| formula | symmetry | functional | remark | result | observed |
|---|---|---|---|---|---|
| ZrSiS4 | I41/amd | SevenNet-0 (machine-learned potential) | - | Hill shear modulus 25.99 GPa; E_VRH 69.70 GPa; c11 95.03 GPa; c12 37.21 GPa; c13 67.20 GPa; c33 187.8 GPa | - |
| fcc titanium | - | CHGNet 0.3.0 (machine-learned potential) | - | Hill shear modulus 6.05 GPa; E_VRH 17.73 GPa; c11 87.80 GPa; c12 81.28 GPa; c44 9.15 GPa; isotropic Poisson ratio (VRH) 0.465 | Ti (P63/mmc): Young's modulus 120 GPa (typical value); Ti (hcp, P63/mmc): Poisson's ratio 0.34; Ti (α, P63/mmc): shear modulus 45.6 GPa |
| Ga2AlAs3 | Cm | MACE-MPA-0 (machine-learned potential) | - | Hill shear modulus 32.59 GPa; E_VRH 84.95 GPa; energy per atom referenced to the Cmc21-ordered phase with 33% unlike pairs -0.330 meV/atom; isotropic Poisson ratio (VRH) 0.303; calculated Vickers hardness (empirical relation) 4.921 GPa; polycrystalline longitudinal elastic wave velocity v_l 5.022 km s⁻¹ | - |
| NiCu2Sn4 | R-3m | PET-OMat-S (machine-learned potential) | - | Hill shear modulus 26.61 GPa; E_VRH 71.75 GPa; c11 110.2 GPa; c12 67.58 GPa; c13 57.33 GPa; c33 123.3 GPa | - |
| fcc silver | - | PET-MAD-S 1.6 (machine-learned potential) | - | Hill shear modulus 30.03 GPa; E_VRH 80.52 GPa; isotropic Poisson ratio (VRH) 0.341; polycrystalline longitudinal elastic wave velocity v_l 3.479 km s⁻¹; polycrystalline transverse sound velocity 1.711 km s⁻¹; Debye temperature (elastic) 220.5 K | shear modulus 27 GPa (isotropic), Young's modulus 82.7 GPa (293 K, isotropic aggregate), Poisson's ratio 0.37 (polycrystal, 295 K), longitudinal speed of sound 3.6 km/s (approximate), transverse speed of sound 1.59 km/s (293 K, isotropic solid), Debye temperature 220 K (approximate value) |
| Cd5HgS3Te3 | Cm | Stillinger-Weber (force field) | - | Hill shear modulus 25.10 GPa; E_VRH 64.54 GPa; isotropic Poisson ratio (VRH) 0.286; polycrystalline longitudinal elastic wave velocity v_l 3.764 km s⁻¹; polycrystalline transverse sound velocity 2.062 km s⁻¹; Debye temperature (elastic) 222.5 K | - |
| Li3ErBi2 | P-3m1 | SevenNet-0 (machine-learned potential) | - | Hill shear modulus 16.52 GPa; E_VRH 43.92 GPa; c11 73.24 GPa; c12 32.86 GPa; c13 28.83 GPa; c33 60.05 GPa | - |
| MgCr2Pd9 | I4/mmm | PET-OMat-S (machine-learned potential) | not the ground state | Hill shear modulus 53.25 GPa; E_VRH 136.9 GPa; c11 182.4 GPa; c12 31.11 GPa; c13 94.38 GPa; c33 167.0 GPa | - |
| ordered Cd0.875Zn0.125Se0.125Te0.875 | R3m | MACE-MPA-0 (machine-learned potential) | - | Hill shear modulus 12.59 GPa; E_VRH 33.73 GPa; c11 55.42 GPa; c12 26.09 GPa; c13 22.16 GPa; c33 63.14 GPa | - |
| Nb3Ni4 | I4/mmm | MACE-MPA-0 (machine-learned potential) | - | Hill shear modulus 56.81 GPa; E_VRH 152.3 GPa; c11 182.1 GPa; c12 151.3 GPa; c13 124.8 GPa; c33 279.7 GPa | - |
| CsNiF3 | Pm-3m | MACE-MPA-0 (machine-learned potential) | not the ground state | Hill shear modulus 29.85 GPa; E_VRH 75.10 GPa; maximum zone-centre phonon frequency ω_max of the modelled cell 338.7 cm⁻¹; isotropic Poisson ratio (VRH) 0.258; polycrystalline longitudinal elastic wave velocity v_l 4.128 km s⁻¹; polycrystalline transverse sound velocity 2.357 km s⁻¹ | - |
| CsScZnF6 | P312 | optB88-vdW | - | Hill shear modulus 14.56 GPa; E_VRH 39.44 GPa; c11 80.45 GPa; c12 50.72 GPa; c13 32.80 GPa | - |